First-principles data

Compound & Symmetry & Method & Length of lattice vector a [angstrom] & lab value \\
\hline
NaCl-type ytterbium phosphide & - & vdW-DF-cx & 5.543 & a = 5.551 Å (diffraction) \\
perovskite KZnF3 & Pm-3m & RPBE & 4.209 & a = 4.05 Å \\